Calculated properties

| Formula | Symmetry | Functional | Remark | Result | experiment |
|---|---|---|---|---|---|
| Ag3TcCl8 | C222 | r2SCAN+rVV10 | - | density of states at the Fermi level 0.48 per eV per atom | - |
| Ba₂Pd₄InAs₃ | P4̄m2 | r²SCAN | - | electric field gradient (EFG) Vzz at barium nuclei 2.46 ×10²¹ V/m²; quadrupole asymmetry parameter for barium 0.67; unsigned quadrupole coupling constant (QCC) of Ba 14.1 MHz; highest-frequency Ba NQR line 7.54 MHz; electric field gradient (EFG) Vzz at indium nuclei -5.70 ×10²¹ V/m²; quadrupole asymmetry parameter for indium 0.00 | - |
| β-lithium orthovanadate | - | r²SCAN | - | hydrostatic pressure coefficient of the energy gap 13.6 meV/GPa; calculated band gap volume deformation potential -0.94 eV; calculated hydrostatic deformation potential of the lowest direct gap (dE/d ln V) -0.63 eV; incompressibility K 69.3 GPa | - |
| Sr₂CaSbN | P4/mmm | r2SCAN+rVV10 shifted to the HSE06 gap | - | calculated blueshift of the absorption onset from the bandgap 0.11 eV; direct absorption edge (α = 10 μm⁻¹) 2.27 eV; direct absorption coefficient at 589 nm 6.1 per μm; η_max of an ideal 0.5 μm thick solar cell (direct transitions only) 23.6 % | - |
| YPS₄ (yttrium thiophosphate) | P2₁/c | r2SCAN+rVV10 | - | mean atomic volume 23.7 Å³ per atom | YPS4 (I41/acd): volume 22.47 Å³/atom (diffraction) |
| La₃RhSn₂ | Pnma | r²SCAN | - | formation energy from the elements -0.92 eV per atom | - |
| TmCuSb2 | P4/nmm | r²SCAN | - | ε1 at 633 nm 5.5; ε″(633 nm) 17 | - |
| Y₄CAsS₂ | I4/mmm | r²SCAN | - | mean net atomic charge of Y from Bader analysis 1.82 e; mean net atomic charge of C from Bader analysis -2.24 e; mean net atomic charge of As from Bader analysis -1.86 e; mean net atomic charge of S from Bader analysis -1.59 e | - |
| Sc₂MnSi₂ | P4/mbm | r²SCAN | metallic, and in good metals electrons carry most of the heat | B/G ratio 1.20; P-wave velocity VP 7.27 km s⁻¹; shear-wave speed cs 4.57 km s⁻¹; mean sound velocity vm 5.03 km s⁻¹; Debye temperature 580 K; minimum lattice contribution to the thermal conductivity 1.4 W/m-K | - |
| K₄Re₂OCl₁₀ | I4/mmm | r2SCAN+rVV10 | - | formation energy from the elements -1.70 eV per atom | - |
| double perovskite Ca₂NiWO₆ | - | r2SCAN+U | - | VB1–VB2 splitting in the spin channel of the VBM 0.00 eV | - |
| CsTlMnCl₄ | P2₁/m | r2SCAN+U+rVV10 | - | magnetic moment 0.00 μB/atom | - |
| La2RhAuCd4 | Amm2 | r²SCAN | - | La 5d orbital occupancy per atom 2.6; La 5d-band center vs. EF (occupied states) -2.28 eV; La 4f orbital occupancy per atom 0.2; La 4f-band center vs. EF (occupied states) -1.68 eV; Rh 4d orbital occupancy per atom 8.6; Rh 4d-band center vs. EF (occupied states) -2.15 eV | - |
| (H3O)(H2)Cl·2H2O | Cc | r2SCAN+rVV10 | - | m*h,b 13 m_0; hole effective mass along a* 17 m_0; mh* along c 23 m_0 | - |
| Ti₂NiPdCu₂Al₂ | P4̄m2 | r²SCAN | - | calculated bandgap energy 0.00 eV | - |
| Rh5AgIn4 | P4/mmm | r²SCAN | - | dNN(Rh–In) 2.69 Å; dNN(Rh–Ag) 2.79 Å | - |